Relaxed structures from a DFT study of Au on Ge's site in GeO2 (P3121)

They can include metastable forms and reference structures, such as a clean host or a free molecule. Learned potentials proposed many of the starting structures, and made any amorphous part.

A periodic cell (AuGe53O108, charge +2, atomic moments summing to 2.6 μB), relaxed in r2SCAN:
162
Lattice="7.4813 -4.3193 -11.3487 0 8.6387 -11.3487 7.4813 4.3193 11.3487" pbc="T T T"
O 8.131 4.255 -20.563
O 7.962 2.46 -17.395
Ge 6.242 2.392 -16.963
O 5.691 3.981 -16.536
O 3.683 5.721 -15.657
O 8.613 5.626 -15.61
O 6.216 1.324 -15.524
Ge 7.242 -0.015 -15.132
Ge 9.678 4.331 -15.094
Ge 4.682 4.381 -15.125
O 6.178 7.318 -14.653
O 8.674 2.922 -14.632
O 11.141 7.25 -14.622
O 5.795 4.666 -13.79
O 8.351 0.268 -13.654
O 10.676 4.649 -13.678
Ge 6.459 6.221 -13.297
Ge 8.914 2.019 -13.159
Ge 11.35 6.214 -13.203
O 3.044 5.885 -12.902
O 5.552 1.686 -12.772
O 8.13 6 -12.798
Ge 8.817 -1.086 -12.263
O 5.625 6.789 -11.858
O 8.006 2.601 -11.799
O 10.564 6.929 -11.798
Ge 3.904 6.609 -11.542
O 3.359 8.285 -11.356
Ge 6.31 2.375 -11.336
Ge 8.878 6.699 -11.349
O 10.719 3.924 -10.868
O 5.747 3.959 -10.871
O 8.241 8.265 -10.873
O 8.372 -0.214 -10.847
O 13.227 8.239 -10.84
O 3.637 5.652 -10.07
O 6.135 1.268 -9.97
O 8.66 5.627 -9.962
O 11.167 1.317 -9.894
O 13.669 5.619 -9.914
Ge 7.251 0 -9.481
Ge 9.701 4.3 -9.468
Ge 4.689 4.361 -9.513
Ge 7.241 8.631 -9.465
Ge 12.198 8.637 -9.453
Au 3.297 8.669 -9.498
O 6.328 -1.438 -9.082
O 3.693 2.985 -9.043
O 8.669 2.959 -8.985
O 6.191 7.303 -8.99
O 11.169 7.294 -8.967
O 0.475 7.424 -8.823
O 8.236 0.351 -8.069
O 5.648 4.714 -8.075
O 10.709 4.66 -8.064
O 8.231 8.996 -8.049
O 13.151 9.032 -8.014
Ge 6.38 -2.374 -7.575
Ge 3.922 1.945 -7.644
Ge 8.885 1.915 -7.577
Ge 11.315 6.232 -7.569
Ge 6.347 6.25 -7.584
O 3.296 9.015 -7.626
O 5.567 1.711 -7.083
O 10.558 1.682 -7.077
O 8.005 5.978 -7.072
O 8.047 -2.595 -7.048
O 12.972 5.95 -7.005
O 2.982 5.775 -6.812
Ge 1.3 5.376 -6.667
O 3.034 2.706 -6.286
O 5.532 -1.6 -6.231
O 8.077 2.608 -6.17
O 10.504 6.932 -6.168
O 5.499 6.99 -6.216
O 13.032 2.622 -6.144
O 10.522 -1.564 -6.018
Ge 1.433 2.279 -5.754
Ge 3.867 -1.893 -5.74
Ge 6.399 2.415 -5.689
Ge 11.346 2.379 -5.661
Ge 8.83 6.692 -5.682
Ge 8.835 -1.898 -5.629
Ge 3.898 6.706 -5.585
O 3.158 -0.343 -5.269
O 0.858 4.025 -5.268
O 8.187 -0.333 -5.174
O 5.811 4.016 -5.238
O 10.735 3.953 -5.175
O 8.184 8.256 -5.208
O 3.21 8.243 -5.115
O 11.172 1.323 -4.252
O 1.214 1.401 -4.261
O 6.169 1.39 -4.263
O 8.658 5.648 -4.268
O 6.165 9.959 -4.261
O 3.764 5.676 -4.152
Ge 12.159 -0.057 -3.792
Ge 2.202 -0.027 -3.823
Ge 7.191 0.042 -3.77
Ge 4.84 4.326 -3.801
Ge 9.702 4.319 -3.786
Ge 7.183 8.601 -3.796
O 3.796 2.947 -3.461
O 13.735 2.942 -3.383
O 8.661 2.989 -3.304
O 6.158 7.256 -3.299
O 11.172 7.322 -3.315
O 8.602 11.662 -3.274
O 3.265 0.374 -2.492
O 13.163 0.32 -2.367
O 8.204 0.377 -2.365
O 5.8 4.629 -2.354
O 10.736 4.688 -2.4
O 8.189 8.971 -2.398
Ge 3.944 1.918 -2.029
Ge 8.839 1.946 -1.891
Ge 13.744 1.895 -1.931
Ge 6.402 6.221 -1.884
Ge 11.351 6.259 -1.912
Ge 8.83 10.533 -1.92
O 5.537 1.644 -1.372
O 10.515 1.706 -1.409
O 0.489 1.808 -1.449
O 8.08 6.021 -1.407
O 5.546 10.286 -1.388
O 3.053 5.941 -1.314
O 3.022 2.85 -0.806
O 12.978 2.696 -0.573
O 8.022 2.659 -0.495
O 5.577 6.911 -0.479
O 10.558 6.956 -0.496
O 8.051 11.189 -0.473
Ge 6.361 2.385 0.009
Ge 11.323 2.405 -0.008
Ge 8.889 6.708 0.005
Ge 6.367 10.984 0.01
Ge 3.925 6.681 0.062
O 5.655 3.918 0.5
O 10.71 3.971 0.493
O 8.233 8.264 0.509
O 6.201 1.329 1.41
O 11.179 1.337 1.385
O 8.674 5.666 1.416
Ge 4.687 4.269 1.934
Ge 9.699 4.321 1.897
Ge 7.199 8.58 1.892
O 8.653 2.998 2.39
O 6.119 7.286 2.388
O 3.625 2.983 2.485
O 5.724 4.64 3.316
O 10.727 4.697 3.291
O 8.277 8.812 3.294
Ge 8.861 1.926 3.78
Ge 6.308 6.218 3.783
Ge 3.883 2.029 3.959
O 10.547 1.69 4.225
O 5.596 1.816 4.295
O 7.997 5.976 4.257
O 8.105 2.623 5.224
Ge 6.434 2.407 5.722
O 5.786 3.97 6.22

A periodic cell (AuGe53O108, charge +4, atomic moments summing to 2.6 μB), relaxed in r2SCAN with forces of up to 0.12 eV/Å left:
162
Lattice="7.4813 -4.3193 -11.3487 0 8.6387 -11.3487 7.4813 4.3193 11.3487" pbc="T T T"
O 5.851 4.707 -19.457
O 7.987 2.478 -17.493
Ge 6.282 2.407 -17.008
O 5.707 3.989 -16.586
O 8.619 5.641 -15.655
O 3.715 5.718 -15.686
O 6.255 1.379 -15.539
Ge 4.702 4.362 -15.166
Ge 7.23 0.012 -15.139
Ge 9.709 4.361 -15.141
O 8.709 2.948 -14.691
O 6.195 7.315 -14.732
O 11.219 7.241 -14.629
O 5.809 4.669 -13.822
O 8.332 0.32 -13.66
O 10.717 4.656 -13.726
Ge 6.522 6.216 -13.395
Ge 8.881 2.083 -13.185
Ge 11.402 6.206 -13.21
O 3.06 5.939 -12.931
O 8.179 6.007 -12.852
O 5.539 1.719 -12.779
Ge 8.792 -0.993 -12.265
O 7.965 2.737 -11.859
O 5.703 6.814 -11.934
O 10.595 6.941 -11.821
Ge 3.996 6.598 -11.624
Ge 6.286 2.455 -11.364
Ge 8.912 6.694 -11.394
O 3.596 8.358 -11.355
Ge 11.372 2.399 -11.311
O 8.349 -0.081 -10.875
O 5.659 4.034 -10.915
O 10.713 3.966 -10.88
O 8.249 8.264 -10.893
O 13.278 8.287 -10.877
O 6.128 1.383 -9.968
O 8.661 5.669 -9.98
O 3.728 5.847 -10.033
O 11.126 1.334 -9.922
O 13.835 5.77 -9.832
Au 4.037 8.798 -9.553
Ge 7.23 0.094 -9.498
Ge 9.698 4.334 -9.472
Ge 4.671 4.419 -9.506
Ge 7.311 8.564 -9.451
Ge 12.263 8.657 -9.472
O 1.327 7.319 -9.194
O 1.763 8.456 -9.164
O 6.334 -1.368 -9.119
O 8.665 2.999 -8.987
O 3.629 3.086 -9.041
O 11.229 7.324 -8.971
O 6.183 7.31 -8.935
O 8.224 0.402 -8.082
O 5.66 4.713 -8.076
O 10.714 4.685 -8.077
O 8.208 9.072 -8.045
Ge 3.896 2.003 -7.668
O 3.92 9.067 -7.667
Ge 6.45 -2.343 -7.641
Ge 8.874 1.96 -7.572
Ge 11.352 6.244 -7.584
Ge 6.371 6.215 -7.526
O 8.138 -2.547 -7.136
O 10.542 1.686 -7.069
O 5.548 1.775 -7.131
O 8.048 5.999 -7.091
O 12.995 5.919 -7.011
O 3.015 5.794 -6.812
Ge 1.337 5.35 -6.651
O 5.609 -1.627 -6.261
O 3.015 2.725 -6.291
O 8.057 2.647 -6.165
O 10.538 6.946 -6.182
O 5.529 6.987 -6.182
O 13.011 2.659 -6.135
O 10.563 -1.585 -5.968
Ge 3.941 -1.894 -5.759
Ge 1.415 2.281 -5.768
Ge 8.835 -1.875 -5.661
Ge 6.372 2.442 -5.716
Ge 8.879 6.681 -5.674
Ge 11.33 2.386 -5.649
Ge 3.918 6.708 -5.564
O 3.255 -0.336 -5.263
O 0.862 4.032 -5.266
O 8.221 -0.3 -5.211
O 10.675 3.935 -5.153
O 5.771 4.034 -5.236
O 8.21 8.243 -5.216
O 3.204 8.273 -5.205
O 11.173 1.31 -4.254
O 1.217 1.37 -4.295
O 6.145 1.393 -4.306
O 8.65 5.647 -4.265
O 6.214 9.943 -4.262
O 3.76 5.708 -4.122
Ge 2.211 -0.054 -3.875
Ge 12.2 -0.023 -3.754
Ge 7.19 0.063 -3.825
Ge 4.809 4.328 -3.788
Ge 7.22 8.566 -3.795
Ge 9.672 4.311 -3.747
O 3.729 2.967 -3.467
O 13.732 2.963 -3.387
O 6.157 7.255 -3.297
O 11.169 7.333 -3.331
O 8.607 11.627 -3.34
O 8.596 3.026 -3.202
O 3.174 0.365 -2.461
O 8.165 0.366 -2.385
O 10.737 4.691 -2.392
O 8.228 8.952 -2.397
O 13.168 0.361 -2.316
O 5.766 4.617 -2.335
Ge 3.84 1.929 -2.05
Ge 8.829 10.536 -1.958
Ge 8.81 1.911 -1.852
Ge 13.735 1.95 -1.907
Ge 6.382 6.213 -1.884
Ge 11.337 6.273 -1.922
O 5.442 1.613 -1.406
O 10.48 1.684 -1.372
O 0.475 1.884 -1.42
O 8.058 6.012 -1.407
O 2.999 5.959 -1.306
O 5.58 10.248 -1.339
O 2.984 2.857 -0.78
O 12.941 2.762 -0.576
O 5.555 6.891 -0.474
O 10.537 6.983 -0.514
O 8.094 11.246 -0.52
O 7.953 2.478 -0.389
Ge 6.254 2.329 -0.031
Ge 11.305 2.421 0.006
Ge 8.867 6.735 -0.014
Ge 6.417 11.026 0.008
O 5.65 3.857 0.543
O 10.631 3.971 0.471
O 8.221 8.299 0.487
O 5.983 1.08 1.329
O 11.213 1.35 1.402
O 8.634 5.707 1.405
Ge 4.662 4.325 1.925
Ge 9.66 4.366 1.887
Ge 7.238 8.622 1.908
O 8.62 3.042 2.416
O 6.108 7.364 2.391
O 3.689 2.939 2.484
O 5.667 4.71 3.315
O 10.715 4.753 3.255
O 8.36 8.802 3.281
Ge 8.927 1.978 3.785
Ge 6.282 6.287 3.779
Ge 4.057 2.205 4.054
O 10.616 1.716 4.184
O 7.966 5.997 4.242
O 5.78 2.044 4.315
O 8.254 2.65 5.284
Ge 6.598 2.48 5.838
O 5.88 4.018 6.291

A periodic cell (AuGe23O48, charge -1), relaxed in r2SCAN with forces of up to 0.18 eV/Å left:
72
Lattice="-4.9875 -8.6387 0 -9.9751 0 0 0 0 -11.3487" pbc="T T T"
Ge -3.693 -6.034 -11.266
Ge -10.751 -2.115 -11.176
O -4.371 -4.412 -10.998
O -9.198 -4.855 -10.763
O -0.92 -0.461 -10.363
O -8.531 -7.53 -10.166
O -6.193 -2.458 -10.062
O -11.288 -3.277 -9.974
O -4.166 -6.749 -9.731
Ge -5.355 -3.943 -9.605
Ge -7.42 -8.623 -9.414
Ge -10.273 -4.612 -9.386
Au -8.983 -0.019 -9.33
O -11.429 -5.877 -9.048
O -6.506 -5.181 -9.018
O -9.021 -1.957 -8.998
O -3.366 -1.393 -9.001
O -12.308 -8.479 -8.23
O -4.313 -3.824 -8.167
O -6.697 -7.941 -7.994
O -9.327 -4.365 -7.902
Ge -11.477 -7.008 -7.692
Ge -6.269 -6.26 -7.633
Ge -3.516 -2.393 -7.551
Ge -8.663 -2.763 -7.49
O -9.769 -7.246 -7.184
O -6.941 -2.861 -7.083
O -4.664 -6.569 -7.014
O -1.949 -2.827 -6.893
O -7.32 -5.829 -6.297
O -4.493 -1.6 -6.306
O -12.046 -6.189 -6.222
O -9.388 -2.042 -6.047
Ge -8.942 -6.381 -5.864
Ge -6.144 -1.955 -5.792
Ge -3.71 -6.163 -5.606
Ge -11.05 -2.192 -5.477
O -6.945 -0.429 -5.428
O -9.619 -4.919 -5.162
O -1.61 -0.534 -5.182
O -4.092 -4.524 -5.098
O -8.807 -7.458 -4.465
O -13.898 -7.351 -4.308
O -6.196 -2.852 -4.265
O -11.292 -3.151 -4.022
Ge -7.807 -0.046 -3.921
Ge -2.678 -0.002 -3.883
Ge -5.104 -4.113 -3.701
Ge -10.337 -4.6 -3.569
O -6.117 -5.507 -3.338
O -8.832 -1.368 -3.318
O -3.616 -1.377 -3.325
O -11.363 -5.864 -2.986
O -11.606 -8.439 -2.676
O -6.716 -8.138 -2.477
O -9.055 -4.084 -2.425
O -4.064 -3.848 -2.308
Ge -6.004 -6.614 -1.976
Ge -8.435 -2.487 -2
Ge -3.416 -2.277 -1.821
Ge -11.236 -7.101 -1.544
O -6.737 -2.546 -1.51
O -9.45 -6.989 -1.443
O -4.396 -6.898 -1.329
O -1.744 -2.355 -1.277
O -6.9 -5.953 -0.6
O -9.138 -1.923 -0.462
O -4.275 -1.482 -0.525
O -12 -5.899 -0.437
Ge -6.034 -1.492 -0.222
O -11.533 -8.459 -0.124
Ge -8.541 -6.327 -0.113

A periodic cell (AuGe23O48, charge +1), relaxed in r2SCAN with forces of up to 0.14 eV/Å left:
72
Lattice="-4.9875 -8.6387 0 -9.9751 0 0 0 0 -11.3487" pbc="T T T"
Ge -11.084 -2.032 -11.278
O -6.972 -0.246 -11.174
O -4.242 -4.529 -10.921
O -9.188 -4.717 -10.821
O -1.656 -0.432 -10.793
O -8.771 -7.347 -9.973
O -13.582 -6.994 -9.999
O -11.271 -3.108 -9.88
O -6.233 -2.799 -9.934
Ge -5.236 -4.203 -9.485
Au -7.881 -0.081 -9.463
Ge -10.227 -4.452 -9.422
Ge -2.714 0.001 -9.449
O -11.238 -5.846 -8.993
O -6.289 -5.536 -9.016
O -3.77 -1.31 -8.945
O -8.734 -1.661 -8.792
O -6.677 -8.199 -8.086
O -4.215 -3.924 -8.073
O -9.243 -4.167 -7.967
O -12.007 -8.401 -7.726
Ge -6.118 -6.601 -7.608
Ge -11.157 -6.784 -7.499
Ge -3.581 -2.37 -7.546
Ge -8.57 -2.673 -7.317
O -4.454 -6.841 -7.097
O -1.905 -2.594 -7.061
O -9.49 -7.079 -7.025
O -6.873 -2.813 -6.922
O -11.951 -5.965 -6.165
O -6.988 -5.968 -6.214
O -4.416 -1.67 -6.155
O -9.394 -1.8 -6.038
Ge -8.636 -6.275 -5.69
Ge -3.65 -6.211 -5.659
Ge -6.058 -1.948 -5.601
Ge -1.133 -1.922 -5.623
O -9.242 -4.674 -5.243
O -6.735 -0.375 -5.169
O -1.721 -0.329 -5.182
O -4.253 -4.641 -5.147
O -13.793 -7.312 -4.289
O -8.764 -7.28 -4.247
O -11.319 -2.99 -4.233
O -6.25 -2.926 -4.151
Ge -12.746 -8.628 -3.772
Ge -7.718 -8.613 -3.773
Ge -10.236 -4.313 -3.823
Ge -5.241 -4.301 -3.721
O -11.227 -5.701 -3.403
O -6.285 -5.644 -3.285
O -3.751 -1.333 -3.316
O -8.813 -1.292 -3.235
O -11.7 -8.254 -2.39
O -6.703 -8.281 -2.365
O -9.226 -3.974 -2.412
O -4.23 -3.937 -2.318
Ge -11.025 -6.682 -1.957
Ge -6.077 -6.71 -1.894
Ge -8.62 -2.411 -1.883
Ge -3.598 -2.348 -1.883
O -9.377 -6.956 -1.416
O -4.381 -6.893 -1.435
O -6.935 -2.651 -1.407
O -1.956 -2.655 -1.34
O -11.832 -5.832 -0.624
O -6.877 -6.038 -0.471
O -4.451 -1.55 -0.542
O -9.407 -1.81 -0.42
Ge -3.53 -6.033 -0.158
Ge -6.112 -1.858 -0.076
Ge -8.557 -6.271 -0.009

A periodic cell (AuGe23O48, charge +1), relaxed in r2SCAN with forces of up to 0.14 eV/Å left:
72
Lattice="-4.9875 -8.6387 0 -9.9751 0 0 0 0 -11.3487" pbc="T T T"
Ge -11.046 -2.008 -11.272
O -6.776 -0.225 -11.132
O -4.225 -4.645 -10.881
O -9.186 -4.701 -10.821
O -1.628 -0.414 -10.788
O -8.78 -7.348 -10.012
O -13.542 -7.139 -9.972
O -6.209 -2.836 -9.983
O -11.29 -3.111 -9.912
Au -8.014 -0.354 -9.609
Ge -5.258 -4.26 -9.493
Ge -2.744 -0.011 -9.477
Ge -10.261 -4.466 -9.441
O -11.299 -5.844 -9.082
O -6.33 -5.574 -9.024
O -3.791 -1.341 -9.005
O -8.947 -1.741 -8.751
O -6.758 -8.227 -8.074
O -4.258 -3.941 -8.074
O -12.028 -8.491 -7.934
O -9.314 -4.227 -7.949
Ge -11.267 -6.854 -7.638
Ge -6.205 -6.626 -7.599
Ge -3.629 -2.375 -7.581
Ge -8.679 -2.738 -7.256
O -9.606 -7.096 -7.074
O -4.549 -6.877 -7.076
O -1.963 -2.582 -7.052
O -6.963 -2.817 -6.94
O -12.015 -6.038 -6.266
O -7.114 -5.959 -6.252
O -4.483 -1.657 -6.211
O -9.466 -1.804 -6.002
Ge -8.772 -6.255 -5.747
Ge -3.696 -6.209 -5.689
Ge -6.117 -1.943 -5.641
Ge -1.216 -1.883 -5.614
O -9.297 -4.627 -5.259
O -4.276 -4.624 -5.191
O -6.818 -0.375 -5.237
O -1.765 -0.27 -5.203
O -13.8 -7.265 -4.278
O -8.849 -7.242 -4.281
O -11.37 -2.943 -4.211
O -6.253 -2.901 -4.169
Ge -12.747 -8.588 -3.794
Ge -7.758 -8.532 -3.794
Ge -10.241 -4.233 -3.804
Ge -5.219 -4.26 -3.739
O -11.224 -5.627 -3.394
O -6.256 -5.598 -3.273
O -3.736 -1.295 -3.338
O -8.812 -1.226 -3.186
O -11.649 -8.226 -2.453
O -6.74 -8.218 -2.385
O -9.216 -3.886 -2.401
O -4.163 -3.908 -2.363
Ge -11.011 -6.653 -1.981
Ge -6.058 -6.676 -1.891
Ge -8.559 -2.346 -1.852
Ge -3.497 -2.333 -1.939
O -9.353 -6.906 -1.454
O -4.376 -6.934 -1.422
O -6.873 -2.611 -1.417
O -1.843 -2.603 -1.392
O -11.833 -5.859 -0.628
O -6.866 -6.004 -0.47
O -4.328 -1.592 -0.548
O -9.329 -1.747 -0.341
Ge -13.478 -6.148 -0.108
Ge -5.995 -1.852 -0.09
Ge -8.549 -6.248 -0.025

A periodic cell (AuGe23O48, charge +1), relaxed in r2SCAN with forces of up to 0.13 eV/Å left:
72
Lattice="-4.9875 -8.6387 0 -9.9751 0 0 0 0 -11.3487" pbc="T T T"
Ge -11.029 -2.003 -11.295
O -6.743 -0.296 -11.234
O -4.249 -4.69 -10.854
O -9.227 -4.731 -10.826
O -1.663 -0.418 -10.837
O -13.715 -7.349 -10.066
O -8.785 -7.371 -9.996
O -6.219 -2.832 -9.999
O -11.281 -3.069 -9.904
Ge -5.262 -4.254 -9.467
Au -7.535 -0.217 -9.512
Ge -2.713 -0.015 -9.476
Ge -10.257 -4.422 -9.428
O -11.277 -5.802 -8.971
O -6.319 -5.578 -8.997
O -3.776 -1.328 -8.981
O -8.942 -1.28 -8.654
O -6.731 -8.227 -8.069
O -4.258 -3.921 -8.061
O -9.253 -4.031 -8.018
O -11.853 -8.427 -7.743
Ge -6.125 -6.649 -7.592
Ge -3.601 -2.365 -7.563
Ge -11.131 -6.759 -7.492
Ge -8.648 -2.508 -7.372
O -9.45 -7.001 -7.053
O -4.446 -6.869 -7.114
O -1.933 -2.6 -7.051
O -6.936 -2.689 -7.03
O -6.961 -5.977 -6.19
O -4.448 -1.655 -6.186
O -11.946 -6.006 -6.136
O -9.429 -1.834 -5.954
Ge -8.621 -6.239 -5.678
Ge -3.658 -6.233 -5.668
Ge -6.1 -1.935 -5.655
Ge -1.177 -1.935 -5.599
O -9.27 -4.666 -5.224
O -4.259 -4.654 -5.186
O -6.766 -0.375 -5.178
O -1.744 -0.325 -5.188
O -13.824 -7.319 -4.29
O -8.797 -7.27 -4.257
O -11.371 -3.007 -4.212
O -6.275 -2.955 -4.23
Ge -12.77 -8.634 -3.781
Ge -7.74 -8.591 -3.785
Ge -10.256 -4.308 -3.798
Ge -5.24 -4.296 -3.76
O -11.271 -5.667 -3.344
O -6.295 -5.62 -3.29
O -3.74 -1.34 -3.336
O -8.83 -1.292 -3.216
O -11.698 -8.267 -2.424
O -6.739 -8.259 -2.372
O -9.218 -3.975 -2.405
O -4.186 -3.954 -2.378
Ge -3.47 -2.402 -1.961
Ge -11.056 -6.701 -1.939
Ge -6.098 -6.692 -1.904
Ge -8.592 -2.419 -1.883
O -4.405 -6.912 -1.466
O -6.885 -2.685 -1.484
O -9.395 -6.962 -1.426
O -1.825 -2.656 -1.4
O -4.309 -1.688 -0.558
O -11.868 -5.957 -0.547
O -6.902 -6.019 -0.481
O -9.327 -1.817 -0.386
Ge -5.985 -1.954 -0.177
Ge -13.54 -6.209 -0.091
Ge -8.579 -6.276 -0.017

A periodic cell (AuGe53O108, charge +3, atomic moments summing to 1.7 μB), relaxed in r2SCAN with forces of up to 0.22 eV/Å left:
162
Lattice="7.4813 -4.3193 -11.3487 0 8.6387 -11.3487 7.4813 4.3193 11.3487" pbc="T T T"
O 7.938 2.462 -17.33
Ge 6.232 2.351 -16.837
O 5.729 3.964 -16.422
O 8.66 5.624 -15.666
O 3.698 5.73 -15.636
O 6.172 1.308 -15.408
Ge 7.155 -0.106 -15.103
Ge 9.699 4.332 -15.101
Ge 4.677 4.395 -15.061
O 6.28 7.273 -14.772
O 8.678 2.936 -14.668
O 11.205 7.204 -14.652
O 10.69 4.642 -13.681
O 5.681 4.769 -13.653
O 8.28 0.272 -13.614
Ge 6.47 6.308 -13.319
Ge 8.848 2.022 -13.188
Ge 11.389 6.2 -13.206
O 3.027 6.062 -12.841
O 5.528 1.71 -12.733
O 8.093 6.009 -12.738
Ge 8.778 -1.035 -12.271
O 5.594 7.088 -11.956
O 7.972 2.697 -11.843
O 10.585 6.934 -11.818
Ge 3.983 6.635 -11.522
Ge 6.302 2.425 -11.327
Ge 8.912 6.712 -11.328
O 3.339 8.521 -11.187
O 8.336 -0.139 -10.864
O 10.73 3.932 -10.855
O 5.702 4.016 -10.858
O 8.276 8.284 -10.862
O 13.272 8.219 -10.792
O 2.54 8.977 -10.25
O 11.106 1.265 -9.959
O 3.727 5.795 -10.008
O 6.135 1.343 -9.942
O 13.682 5.571 -9.855
O 8.699 5.652 -9.931
Ge 7.223 0.03 -9.491
Ge 4.692 4.372 -9.465
Ge 9.727 4.309 -9.446
Ge 12.226 8.614 -9.42
Ge 7.29 8.659 -9.446
O 6.327 -1.424 -9.084
O 8.681 2.97 -8.989
O 3.6 3.085 -9.004
O 6.25 7.3 -8.987
O 0.942 6.972 -8.874
O 11.222 7.254 -8.936
Au 2.628 7.862 -8.587
O 8.219 0.352 -8.079
O 10.748 4.636 -8.041
O 5.603 4.759 -8.018
O 8.278 8.999 -8.025
O 13.255 8.995 -8.031
O 4.069 8.861 -7.847
Ge 6.436 -2.39 -7.6
Ge 8.892 1.907 -7.593
Ge 3.835 2.002 -7.609
Ge 6.411 6.259 -7.571
Ge 11.362 6.201 -7.532
Ge 1.007 5.927 -7.386
O 2.821 6.367 -7.168
O 8.13 -2.653 -7.143
O 10.554 1.645 -7.08
O 5.515 1.803 -7.138
O 8.051 5.952 -7.052
O 13.016 5.952 -6.94
O 2.964 2.75 -6.264
O 10.649 -1.843 -6.164
O 5.62 -1.642 -6.223
O 8.081 2.595 -6.189
O 5.527 6.955 -6.199
O 13.004 2.622 -6.131
O 10.544 6.91 -6.137
Ge 8.94 -1.969 -5.725
Ge 3.945 -1.888 -5.716
Ge 11.326 2.347 -5.653
Ge 1.354 2.35 -5.688
Ge 6.399 2.403 -5.733
Ge 8.871 6.67 -5.654
Ge 3.88 6.766 -5.674
O 8.378 -0.378 -5.243
O 3.281 -0.333 -5.207
O 10.694 3.913 -5.166
O 5.875 4.011 -5.227
O 8.197 8.232 -5.206
O 3.241 8.298 -5.152
O 0.717 3.927 -5.132
O 3.595 5.534 -4.467
O 6.208 1.287 -4.376
O 11.151 1.266 -4.26
O 1.253 1.366 -4.232
O 8.673 5.647 -4.233
O 6.213 9.968 -4.239
Ge 7.301 -0.001 -3.89
Ge 4.766 4.322 -3.902
Ge 12.197 -0.052 -3.753
Ge 2.255 -0.024 -3.808
Ge 9.691 4.291 -3.762
Ge 7.218 8.595 -3.786
O 3.792 2.906 -3.527
O 8.632 2.98 -3.268
O 6.142 7.289 -3.297
O 11.145 7.352 -3.258
O 8.615 11.69 -3.252
O 13.581 2.931 -3.248
O 8.209 0.344 -2.415
O 3.263 0.378 -2.407
O 5.615 4.701 -2.405
O 10.739 4.668 -2.389
O 8.251 8.969 -2.397
O 13.141 0.288 -2.286
Ge 3.926 1.968 -2.043
Ge 8.84 1.9 -1.887
Ge 6.341 6.224 -1.897
Ge 11.332 6.242 -1.894
Ge 8.786 10.564 -1.907
Ge 13.703 1.871 -1.827
O 5.51 1.687 -1.364
O 10.511 1.666 -1.389
O 0.458 1.823 -1.374
O 3.007 5.98 -1.367
O 8.012 5.965 -1.413
O 5.571 10.253 -1.336
O 2.99 2.899 -0.836
O 8.036 2.577 -0.465
O 12.945 2.644 -0.451
O 5.536 6.913 -0.482
O 10.512 6.918 -0.482
O 8.058 11.179 -0.426
Ge 6.364 2.378 0.022
Ge 11.274 2.359 0.045
Ge 8.842 6.645 -0.009
Ge 3.873 6.679 0.029
Ge 6.375 10.953 0.077
O 10.639 3.922 0.522
O 5.743 3.953 0.501
O 8.209 8.217 0.501
O 6.17 1.289 1.405
O 11.148 1.272 1.428
O 8.624 5.643 1.426
Ge 4.705 4.293 1.886
Ge 9.659 4.315 1.935
Ge 7.136 8.446 1.869
O 3.738 2.876 2.353
O 6.083 7.135 2.356
O 8.621 3.002 2.473
O 10.719 4.736 3.285
O 5.619 4.62 3.361
O 8.099 8.657 3.396
Ge 8.92 1.921 3.838
Ge 4.167 2.009 3.818
Ge 6.3 6.17 3.833
O 10.626 1.717 4.23
O 5.847 1.927 4.278
O 7.966 5.898 4.335
O 8.253 2.594 5.34
Ge 6.562 2.463 5.804
O 5.858 4.003 6.273

A periodic cell (AuGe23O48, charge -3), relaxed in r2SCAN with forces of up to 0.36 eV/Å left:
72
Lattice="-4.9875 -8.6387 0 -9.9751 0 0 0 0 -11.3487" pbc="T T T"
Ge -13.567 -6.255 -11.259
Ge -11.103 -2.24 -11.275
Ge -6.178 -1.741 -11.312
O -1.704 -0.632 -10.881
O -9.288 -4.832 -10.765
O -4.253 -4.682 -10.771
O -6.667 -0.183 -10.749
Au -13.468 -8.246 -10.017
O -8.559 -7.394 -10.016
O -6.366 -2.951 -10.038
O -11.405 -3.347 -9.936
O -5.157 -7.219 -9.602
Ge -2.589 -0.102 -9.456
Ge -5.364 -4.265 -9.45
Ge -10.303 -4.606 -9.325
O -9.075 -1.464 -9.161
O -3.71 -1.4 -9.039
O -11.244 -6.027 -8.846
O -6.543 -5.358 -8.752
O -4.294 -3.91 -8.07
O -9.338 -4.022 -7.981
O -6.816 -8.344 -7.923
Ge -5.853 -6.81 -7.898
Ge -8.652 -2.376 -7.77
Ge -3.618 -2.371 -7.572
O -6.455 -0.084 -7.468
Ge -11.019 -7.034 -7.354
O -7.002 -2.62 -7.178
O -9.269 -6.906 -7.108
O -4.227 -6.914 -7.141
O -1.964 -2.675 -7.04
O -6.612 -6.231 -6.265
O -9.379 -1.712 -6.256
O -4.422 -1.583 -6.225
O -11.826 -6.06 -6.081
Ge -6.202 -1.467 -6.073
Ge -8.285 -6.282 -5.799
Ge -13.548 -6.204 -5.676
Ge -11.009 -1.996 -5.703
O -8.964 -4.737 -5.229
O -4.123 -4.588 -5.232
O -1.596 -0.453 -5.089
O -6.641 -0.167 -4.934
O -6.283 -2.724 -4.604
O -8.618 -7.285 -4.362
O -13.853 -7.235 -4.251
O -11.123 -3.118 -4.339
Ge -5.312 -4.039 -4.03
Ge -10.059 -4.447 -3.891
Ge -7.609 -8.582 -3.761
Ge -12.806 -8.542 -3.682
O -6.305 -5.414 -3.451
O -11.13 -5.729 -3.338
O -8.873 -1.258 -3.249
O -3.687 -1.216 -3.208
O -9.096 -4.012 -2.463
O -4.391 -3.787 -2.519
O -6.628 -8.048 -2.4
O -11.916 -8.154 -2.205
Ge -6.039 -6.421 -2.022
Ge -8.585 -2.414 -1.938
Ge -3.656 -2.346 -1.854
Ge -11.118 -6.632 -1.812
O -4.4 -6.654 -1.469
O -9.444 -6.987 -1.374
O -2.005 -2.752 -1.384
O -6.903 -2.446 -1.449
O -6.964 -5.801 -0.639
O -11.94 -5.749 -0.541
O -9.463 -1.954 -0.492
O -4.472 -1.642 -0.467
Ge -8.533 -6.294 -0.023
